r2SCAN predicts that Sc4Au3In (space group R-3m) has a volume per atom of 20.1 Å³/atom.
rSCAN predicts that RbNa2H3 (space group Immm) (+0.75% uniaxial strain along [001]) has a volume per atom of 18.3 Å³/atom.
MACE-MPA-0 (machine-learned potential) gives SrAg2GaS4 (space group I-42m) a volume per atom of 22.2 Å³/atom.
rMS-RPBEl predicts that MoNb5N6 (space group P-62m) has a volume per atom of 10.5 Å³/atom.
PBEsol gives Co3PtN (space group Pm-3m) (-2% biaxial strain in the (001) plane) a volume per atom of 10.3 Å³/atom.
MACE-MPA-0 (machine-learned potential) gives TiNb2Mn (space group Immm) a volume per atom of 15.8 Å³/atom.
r2SCAN+D3(BJ) gives Hf2SnSTe3Se2 (space group P1) a volume per atom of 29.5 Å³/atom.
PBEsol predicts that caesium iodide (CsI) (space group Fm-3m) has a volume per atom of 55.9 Å³/atom. When CsI (Pm-3m) is measured, the volume is 47.62 Å³/atom (diffraction).
rev-vdW-DF2 predicts that digallium tritelluride (Ga2Te3) (space group I41md) (+1.5% isotropic strain within the (001) plane) has a volume per atom of 36.6 Å³/atom.
PBEsol gives KNaYScSe4 (space group P2/m) a volume per atom of 25.6 Å³/atom.
r2SCAN predicts that BaSrAg2S2Se (space group Cm) (at 1 GPa) has a volume per atom of 26.4 Å³/atom.
SevenNet-0+D3(BJ) (machine-learned potential) predicts that ScGaO3 (space group C2/m) has a volume per atom of 12.0 Å³/atom.